DFT results

Boltzmann equation in the hybrid HSE06 predicts that BeSiO3 (Ibam) (temperature: 300, grain: 20) has a mean lattice thermal conductivity at 300 K by the Boltzmann equation in HSE06 of 31.09 W/(m K), a lattice thermal conductivity in its worst direction at 300 K by the Boltzmann equation in HSE06 of 25.69 W/(m K), a ratio of the best direction's lattice thermal conductivity to the worst's at 300 K by the Boltzmann equation in HSE06 of 1.45, a mean width of the phonons, as a share of their frequency, at 300 K by the Boltzmann equation in HSE06 of 0.83 %, a share of the lattice thermal conductivity that is tunnelling between modes at 300 K by the Boltzmann equation in HSE06 of 1.59 % and a mean lattice thermal conductivity in HSE06 at 300 K in grains of 20 nm of 8.8 W/(m K).
Boltzmann equation in the hybrid HSE06 gives Au2 Cd1 S4 Sn1 (C2/m, No. 12) (temperature: 300) a mean lattice thermal conductivity at 300 K by the Boltzmann equation in HSE06 of 3.72 W/(m K), a lattice thermal conductivity in HSE06 at 300 K in the worst direction of 2.36 W/(m K), a ratio of the lattice thermal conductivity in HSE06 at 300 K in the best direction to that in the worst of 2.4, a mean width of the phonons, as a share of their frequency, in HSE06 at 300 K of 2.6 % and a share of the lattice thermal conductivity that is tunnelling between modes at 300 K by the Boltzmann equation in HSE06 of 3.32 %.
Experiment gives Ta2O5 (phase not stated) a thermal conductivity of 0.2 W/(m K) (thin film coating, photothermal displacement). Boltzmann equation in the hybrid HSE06 gives tantala (Ta2O5) (Pmmn, No. 59) (temperature: 300) a mean lattice thermal conductivity at 300 K by the Boltzmann equation in HSE06 of 11.73 W/(m K), a lattice thermal conductivity in its worst direction at 300 K by the Boltzmann equation in HSE06 of 5.66 W/(m K), a ratio of the best direction's lattice thermal conductivity to the worst's at 300 K by the Boltzmann equation in HSE06 of 3.31, a mean width of the phonons, as a share of their frequency, at 300 K by the Boltzmann equation in HSE06 of 2.41 % and a share of the lattice thermal conductivity that is tunnelling between modes at 300 K by the Boltzmann equation in HSE06 of 4.11 %.
Experiment gives SiO2 (P42/mnm) a thermal conductivity of 80 W/(m K) (single crystal, 295 K, time-domain thermoreflectance). Boltzmann equation in the hybrid HSE06 predicts that stishovite (SiO2) (P42/mnm) (temperature: 300) has a mean lattice thermal conductivity at 300 K by the Boltzmann equation in HSE06 of 87.10 W/(m K), a lattice thermal conductivity in its worst direction at 300 K by the Boltzmann equation in HSE06 of 67.78 W/(m K), a ratio of the best direction's lattice thermal conductivity to the worst's at 300 K by the Boltzmann equation in HSE06 of 1.86, a mean width of the phonons, as a share of their frequency, at 300 K by the Boltzmann equation in HSE06 of 0.45 % and a share of the lattice thermal conductivity that is tunnelling between modes at 300 K by the Boltzmann equation in HSE06 of 0.46 %.
Boltzmann equation in the hybrid HSE06 predicts that Li1 Na2 Nb2 O6 Ta1 (R3m, No. 160) (temperature: 300) has a mean lattice thermal conductivity at 300 K by the Boltzmann equation in HSE06 of 16.54 W/(m K), a lattice thermal conductivity in its worst direction at 300 K by the Boltzmann equation in HSE06 of 1.85 W/(m K), a ratio of the best direction's lattice thermal conductivity to the worst's at 300 K by the Boltzmann equation in HSE06 of 12.93, a mean width of the phonons, as a share of their frequency, at 300 K by the Boltzmann equation in HSE06 of 1.85 % and a share of the lattice thermal conductivity that is tunnelling between modes at 300 K by the Boltzmann equation in HSE06 of 1.68 %.
When AlF3 (phase not stated) is measured, the thermal conductivity is 0.31 W/(m K) (cross-plane, 0.194-0.544 um film on sapphire). Boltzmann equation in the hybrid HSE06 predicts that alpha-aluminium fluoride (temperature: 300) has a mean lattice thermal conductivity at 300 K by the Boltzmann equation in HSE06 of 17.74 W/(m K), a lattice thermal conductivity in its worst direction at 300 K by the Boltzmann equation in HSE06 of 16.80 W/(m K), a ratio of the best direction's lattice thermal conductivity to the worst's at 300 K by the Boltzmann equation in HSE06 of 1.17, a mean width of the phonons, as a share of their frequency, at 300 K by the Boltzmann equation in HSE06 of 1.46 % and a share of the lattice thermal conductivity that is tunnelling between modes at 300 K by the Boltzmann equation in HSE06 of 3.78 %.
Boltzmann equation in the hybrid HSE06 gives aluminium arsenate (AlAsO4) (Cmmm, No. 65) (temperature: 300) a mean lattice thermal conductivity at 300 K by the Boltzmann equation in HSE06 of 50.24 W/(m K), a lattice thermal conductivity in HSE06 at 300 K in the worst direction of 26.2 W/(m K), a ratio of the best direction's lattice thermal conductivity to the worst's at 300 K by the Boltzmann equation in HSE06 of 2.68, a mean width of the phonons, as a share of their frequency, at 300 K by the Boltzmann equation in HSE06 of 0.85 % and a share of the lattice thermal conductivity that is tunnelling between modes at 300 K by the Boltzmann equation in HSE06 of 0.65 %.
Boltzmann equation in the hybrid HSE06 gives Cd3 Na2 O6 Sn1 (P3112, No. 151) (temperature: 300) a mean lattice thermal conductivity at 300 K by the Boltzmann equation in HSE06 of 1.86 W/(m K), a lattice thermal conductivity in its worst direction at 300 K by the Boltzmann equation in HSE06 of 1.32 W/(m K), a ratio of the best direction's lattice thermal conductivity to the worst's at 300 K by the Boltzmann equation in HSE06 of 1.61, a mean width of the phonons, as a share of their frequency, at 300 K by the Boltzmann equation in HSE06 of 4.13 % and a share of the lattice thermal conductivity that is tunnelling between modes at 300 K by the Boltzmann equation in HSE06 of 30.58 %.
Boltzmann equation in the hybrid HSE06 predicts that As3 Li1 Si3 (C2/m, No. 12) (temperature: 300) has a mean lattice thermal conductivity at 300 K by the Boltzmann equation in HSE06 of 9.11 W/(m K), a lattice thermal conductivity in its worst direction at 300 K by the Boltzmann equation in HSE06 of 2.42 W/(m K), a ratio of the best direction's lattice thermal conductivity to the worst's at 300 K by the Boltzmann equation in HSE06 of 7.74, a mean width of the phonons, as a share of their frequency, at 300 K by the Boltzmann equation in HSE06 of 1.86 % and a share of the lattice thermal conductivity that is tunnelling between modes at 300 K by the Boltzmann equation in HSE06 of 1.12 %.
Boltzmann equation in the hybrid HSE06 predicts that Cu4 Li5 S12 V3 (P222, No. 16) (temperature: 300) has a mean lattice thermal conductivity at 300 K by the Boltzmann equation in HSE06 of 3.76 W/(m K), a lattice thermal conductivity in HSE06 at 300 K in the worst direction of 1.98 W/(m K), a ratio of the lattice thermal conductivity in HSE06 at 300 K in the best direction to that in the worst of 3.3, a mean width of the phonons, as a share of their frequency, in HSE06 at 300 K of 2.6 % and a share of the lattice thermal conductivity that is tunnelling between modes at 300 K by the Boltzmann equation in HSE06 of 3.63 %.
Boltzmann equation in the hybrid HSE06 predicts that Ga7 In1 Se11 (P1, No. 1) (temperature: 300) has a mean lattice thermal conductivity at 300 K by the Boltzmann equation in HSE06 of 0.91 W/(m K), a lattice thermal conductivity in its worst direction at 300 K by the Boltzmann equation in HSE06 of 0.80 W/(m K), a ratio of the best direction's lattice thermal conductivity to the worst's at 300 K by the Boltzmann equation in HSE06 of 1.26, a mean width of the phonons, as a share of their frequency, at 300 K by the Boltzmann equation in HSE06 of 2.10 % and a share of the lattice thermal conductivity that is tunnelling between modes at 300 K by the Boltzmann equation in HSE06 of 14.00 %.
In the lab, Ca3V2O8 (R3c) shows a thermal conductivity of 0.014 W/(cm K) (single crystal). Boltzmann equation in the hybrid HSE06 gives Ca3V2O8 (P21/c) (temperature: 300) a mean lattice thermal conductivity at 300 K by the Boltzmann equation in HSE06 of 1.95 W/(m K), a lattice thermal conductivity in its worst direction at 300 K by the Boltzmann equation in HSE06 of 1.59 W/(m K), a ratio of the best direction's lattice thermal conductivity to the worst's at 300 K by the Boltzmann equation in HSE06 of 1.48, a mean width of the phonons, as a share of their frequency, at 300 K by the Boltzmann equation in HSE06 of 3.04 % and a share of the lattice thermal conductivity that is tunnelling between modes at 300 K by the Boltzmann equation in HSE06 of 18.93 %.
Boltzmann equation in the hybrid HSE06 predicts that Ga2 In1 P3 (Imm2, No. 44) (temperature: 300) has a mean lattice thermal conductivity at 300 K by the Boltzmann equation in HSE06 of 53.53 W/(m K), a lattice thermal conductivity in its worst direction at 300 K by the Boltzmann equation in HSE06 of 49.55 W/(m K), a ratio of the best direction's lattice thermal conductivity to the worst's at 300 K by the Boltzmann equation in HSE06 of 1.19, a mean width of the phonons, as a share of their frequency, at 300 K by the Boltzmann equation in HSE06 of 0.32 % and a share of the lattice thermal conductivity that is tunnelling between modes at 300 K by the Boltzmann equation in HSE06 of 0.13 %.
Experiment gives NbFeSb (F-43m) a thermal conductivity of 17 W/(m K) (polycrystal, 295 K). Boltzmann equation in the hybrid HSE06 predicts that niobium iron antimonide (NbFeSb) (F-43m, No. 216) (temperature: 300) has a mean lattice thermal conductivity at 300 K by the Boltzmann equation in HSE06 of 33.18 W/(m K), a lattice thermal conductivity in its worst direction at 300 K by the Boltzmann equation in HSE06 of 33.18 W/(m K), a ratio of the best direction's lattice thermal conductivity to the worst's at 300 K by the Boltzmann equation in HSE06 of 1.00, a mean width of the phonons, as a share of their frequency, at 300 K by the Boltzmann equation in HSE06 of 0.48 % and a share of the lattice thermal conductivity that is tunnelling between modes at 300 K by the Boltzmann equation in HSE06 of 0.45 %.
Boltzmann equation in the hybrid HSE06 predicts that B1 Nb1 O4 (I41/amd, No. 141) (temperature: 300) has a mean lattice thermal conductivity at 300 K by the Boltzmann equation in HSE06 of 40.60 W/(m K), a lattice thermal conductivity in its worst direction at 300 K by the Boltzmann equation in HSE06 of 36.04 W/(m K), a ratio of the best direction's lattice thermal conductivity to the worst's at 300 K by the Boltzmann equation in HSE06 of 1.38, a mean width of the phonons, as a share of their frequency, at 300 K by the Boltzmann equation in HSE06 of 0.62 % and a share of the lattice thermal conductivity that is tunnelling between modes at 300 K by the Boltzmann equation in HSE06 of 1.27 %.
Boltzmann equation in the hybrid HSE06 predicts that Ca1 Hf2 Hg1 O12 Sr2 Ti1 Zr1 (P1, No. 1) (temperature: 300) has a mean lattice thermal conductivity at 300 K by the Boltzmann equation in HSE06 of 1.51 W/(m K), a lattice thermal conductivity in its worst direction at 300 K by the Boltzmann equation in HSE06 of 1.39 W/(m K), a ratio of the best direction's lattice thermal conductivity to the worst's at 300 K by the Boltzmann equation in HSE06 of 1.21, a mean width of the phonons, as a share of their frequency, in HSE06 at 300 K of 4.4 % and a share of the lattice thermal conductivity that is tunnelling between modes at 300 K by the Boltzmann equation in HSE06 of 43.33 %.
Boltzmann equation in the hybrid HSE06 gives Be3 Po1 Te2 (P3m1, No. 156) (temperature: 300) a mean lattice thermal conductivity at 300 K by the Boltzmann equation in HSE06 of 44.94 W/(m K), a lattice thermal conductivity in its worst direction at 300 K by the Boltzmann equation in HSE06 of 28.94 W/(m K), a ratio of the best direction's lattice thermal conductivity to the worst's at 300 K by the Boltzmann equation in HSE06 of 1.83, a mean width of the phonons, as a share of their frequency, at 300 K by the Boltzmann equation in HSE06 of 0.28 % and a share of the lattice thermal conductivity that is tunnelling between modes at 300 K by the Boltzmann equation in HSE06 of 0.22 %.
Boltzmann equation in the hybrid HSE06 gives As7 Ge1 Si8 (P2/m, No. 10) (temperature: 300) a mean lattice thermal conductivity at 300 K by the Boltzmann equation in HSE06 of 24.24 W/(m K), a lattice thermal conductivity in its worst direction at 300 K by the Boltzmann equation in HSE06 of 2.43 W/(m K), a ratio of the best direction's lattice thermal conductivity to the worst's at 300 K by the Boltzmann equation in HSE06 of 21.03, a mean width of the phonons, as a share of their frequency, at 300 K by the Boltzmann equation in HSE06 of 0.34 % and a share of the lattice thermal conductivity that is tunnelling between modes at 300 K by the Boltzmann equation in HSE06 of 0.46 %.
Boltzmann equation in the hybrid HSE06 gives MgTiN2 (I-42d) (temperature: 300) a mean lattice thermal conductivity at 300 K by the Boltzmann equation in HSE06 of 58.79 W/(m K), a lattice thermal conductivity in HSE06 at 300 K in the worst direction of 56.0 W/(m K), a ratio of the best direction's lattice thermal conductivity to the worst's at 300 K by the Boltzmann equation in HSE06 of 1.15, a mean width of the phonons, as a share of their frequency, at 300 K by the Boltzmann equation in HSE06 of 0.40 % and a share of the lattice thermal conductivity that is tunnelling between modes at 300 K by the Boltzmann equation in HSE06 of 0.93 %.
In the lab, CuInTe2 (chalcopyrite, I-42d) shows a thermal conductivity of 4.9 W/(m K) (300 K). Boltzmann equation in the hybrid HSE06 predicts that CuAu-type copper indium telluride (temperature: 300) has a mean lattice thermal conductivity at 300 K by the Boltzmann equation in HSE06 of 7.56 W/(m K), a lattice thermal conductivity in its worst direction at 300 K by the Boltzmann equation in HSE06 of 6.47 W/(m K), a ratio of the best direction's lattice thermal conductivity to the worst's at 300 K by the Boltzmann equation in HSE06 of 1.25, a mean width of the phonons, as a share of their frequency, in HSE06 at 300 K of 1.5 % and a share of the lattice thermal conductivity that is tunnelling between modes at 300 K by the Boltzmann equation in HSE06 of 0.67 %.
Boltzmann equation in the hybrid HSE06 predicts that Be5PtTe6 (P42/mmc) (temperature: 300) has a mean lattice thermal conductivity at 300 K by the Boltzmann equation in HSE06 of 28.20 W/(m K), a lattice thermal conductivity in its worst direction at 300 K by the Boltzmann equation in HSE06 of 9.63 W/(m K), a ratio of the best direction's lattice thermal conductivity to the worst's at 300 K by the Boltzmann equation in HSE06 of 3.89, a mean width of the phonons, as a share of their frequency, at 300 K by the Boltzmann equation in HSE06 of 0.24 % and a share of the lattice thermal conductivity that is tunnelling between modes at 300 K by the Boltzmann equation in HSE06 of 0.94 %.
Boltzmann equation in the hybrid HSE06+D3 predicts that hafnium trisulfide (HfS3) (P21/m, No. 11) (temperature: 300) has a mean lattice thermal conductivity at 300 K by the Boltzmann equation in HSE06 of 14.00 W/(m K), a lattice thermal conductivity in its worst direction at 300 K by the Boltzmann equation in HSE06 of 2.29 W/(m K), a ratio of the best direction's lattice thermal conductivity to the worst's at 300 K by the Boltzmann equation in HSE06 of 11.51, a mean width of the phonons, as a share of their frequency, at 300 K by the Boltzmann equation in HSE06 of 0.93 % and a share of the lattice thermal conductivity that is tunnelling between modes at 300 K by the Boltzmann equation in HSE06 of 0.64 %.
Boltzmann equation in the hybrid HSE06 gives Ba1 Ge1 Sr1 (Pnma, No. 62) (temperature: 300) (remark: k-mesh untested) a mean lattice thermal conductivity at 300 K by the Boltzmann equation in HSE06 of 0.94 W/(m K), a lattice thermal conductivity in its worst direction at 300 K by the Boltzmann equation in HSE06 of 0.81 W/(m K) and a ratio of the best direction's lattice thermal conductivity to the worst's at 300 K by the Boltzmann equation in HSE06 of 1.29.
Boltzmann equation in the hybrid HSE06 gives Ba1 Pr1 S4 Sc2 Se2 Tl1 (Cc, No. 9) (temperature: 300) a mean lattice thermal conductivity at 300 K by the Boltzmann equation in HSE06 of 0.53 W/(m K), a lattice thermal conductivity in its worst direction at 300 K by the Boltzmann equation in HSE06 of 0.41 W/(m K), a ratio of the best direction's lattice thermal conductivity to the worst's at 300 K by the Boltzmann equation in HSE06 of 1.81, a mean width of the phonons, as a share of their frequency, in HSE06 at 300 K of 6.1 % and a share of the lattice thermal conductivity that is tunnelling between modes in HSE06 at 300 K of 51 %.
Boltzmann equation in the hybrid HSE06 predicts that Se1 Si2 Zn1 (R3m, No. 160) (temperature: 300, grain: 20) has a mean lattice thermal conductivity at 300 K by the Boltzmann equation in HSE06 of 22.36 W/(m K), a lattice thermal conductivity in its worst direction at 300 K by the Boltzmann equation in HSE06 of 17.98 W/(m K), a ratio of the best direction's lattice thermal conductivity to the worst's at 300 K by the Boltzmann equation in HSE06 of 1.37, a mean width of the phonons, as a share of their frequency, at 300 K by the Boltzmann equation in HSE06 of 0.66 %, a share of the lattice thermal conductivity that is tunnelling between modes at 300 K by the Boltzmann equation in HSE06 of 0.41 % and a mean lattice thermal conductivity in HSE06 at 300 K in grains of 20 nm of 5.86 W/(m K).
Boltzmann equation in the hybrid HSE06 predicts that Mo2 O7 Sr1 (P21/c, No. 14) (temperature: 300) has a mean lattice thermal conductivity at 300 K by the Boltzmann equation in HSE06 of 0.66 W/(m K), a lattice thermal conductivity in its worst direction at 300 K by the Boltzmann equation in HSE06 of 0.58 W/(m K), a ratio of the best direction's lattice thermal conductivity to the worst's at 300 K by the Boltzmann equation in HSE06 of 1.34, a mean width of the phonons, as a share of their frequency, at 300 K by the Boltzmann equation in HSE06 of 7.75 % and a share of the lattice thermal conductivity that is tunnelling between modes at 300 K by the Boltzmann equation in HSE06 of 58.22 %.
Boltzmann equation in the hybrid HSE06 gives Mg3VO4 (Pm-3m) (temperature: 300) (remark: without scattering by spins) a mean lattice thermal conductivity at 300 K by the Boltzmann equation in HSE06 of 43.90 W/(m K), a lattice thermal conductivity in its worst direction at 300 K by the Boltzmann equation in HSE06 of 43.90 W/(m K) and a ratio of the best direction's lattice thermal conductivity to the worst's at 300 K by the Boltzmann equation in HSE06 of 1.00.
Boltzmann equation in the hybrid HSE06 predicts that molybdenum(VI) oxide (MoO3) (P63/m, No. 176) (temperature: 300) has a mean lattice thermal conductivity at 300 K by the Boltzmann equation in HSE06 of 3.73 W/(m K), a lattice thermal conductivity in HSE06 at 300 K in the worst direction of 1.53 W/(m K), a ratio of the lattice thermal conductivity in HSE06 at 300 K in the best direction to that in the worst of 5.3, a mean width of the phonons, as a share of their frequency, in HSE06 at 300 K of 2.4 % and a share of the lattice thermal conductivity that is tunnelling between modes at 300 K by the Boltzmann equation in HSE06 of 6.69 %.
Boltzmann equation in the hybrid HSE06 gives Ag4 La2 Te8 Th1 Tl2 (C2/m, No. 12) (temperature: 300) a mean lattice thermal conductivity at 300 K by the Boltzmann equation in HSE06 of 0.31 W/(m K), a lattice thermal conductivity in its worst direction at 300 K by the Boltzmann equation in HSE06 of 0.17 W/(m K), a ratio of the best direction's lattice thermal conductivity to the worst's at 300 K by the Boltzmann equation in HSE06 of 2.62, a mean width of the phonons, as a share of their frequency, in HSE06 at 300 K of 7.9 % and a share of the lattice thermal conductivity that is tunnelling between modes in HSE06 at 300 K of 42 %.
Boltzmann equation in the hybrid HSE06 gives Al3 In1 N4 (Pmn21, No. 31) (temperature: 300, grain: 20) a mean lattice thermal conductivity at 300 K by the Boltzmann equation in HSE06 of 79.52 W/(m K), a lattice thermal conductivity in its worst direction at 300 K by the Boltzmann equation in HSE06 of 71.49 W/(m K), a ratio of the best direction's lattice thermal conductivity to the worst's at 300 K by the Boltzmann equation in HSE06 of 1.17, a mean width of the phonons, as a share of their frequency, at 300 K by the Boltzmann equation in HSE06 of 0.30 %, a share of the lattice thermal conductivity that is tunnelling between modes at 300 K by the Boltzmann equation in HSE06 of 0.00 % and a mean lattice thermal conductivity in HSE06 at 300 K in grains of 20 nm of 9.2 W/(m K).
In experiments on SnO2 (P42/mnm), the thermal conductivity is 30.3 W/(m K) (ceramic, 311 K, 98% SnO2, bulk density 6.62 g/cm3). Boltzmann equation in the hybrid HSE06 predicts that rutile stannic oxide (P42/mnm, No. 136) (temperature: 300) has a mean lattice thermal conductivity at 300 K by the Boltzmann equation in HSE06 of 46.91 W/(m K), a lattice thermal conductivity in its worst direction at 300 K by the Boltzmann equation in HSE06 of 39.72 W/(m K), a ratio of the best direction's lattice thermal conductivity to the worst's at 300 K by the Boltzmann equation in HSE06 of 1.54, a mean width of the phonons, as a share of their frequency, at 300 K by the Boltzmann equation in HSE06 of 0.69 % and a share of the lattice thermal conductivity that is tunnelling between modes at 300 K by the Boltzmann equation in HSE06 of 0.36 %.
Boltzmann equation in the hybrid HSE06 predicts that Mg2 O8 V2 Zn1 (I-4, No. 82) (temperature: 300) has a mean lattice thermal conductivity at 300 K by the Boltzmann equation in HSE06 of 1.31 W/(m K), a lattice thermal conductivity in its worst direction at 300 K by the Boltzmann equation in HSE06 of 0.92 W/(m K), a ratio of the best direction's lattice thermal conductivity to the worst's at 300 K by the Boltzmann equation in HSE06 of 1.62, a mean width of the phonons, as a share of their frequency, in HSE06 at 300 K of 5.4 % and a share of the lattice thermal conductivity that is tunnelling between modes in HSE06 at 300 K of 66 %.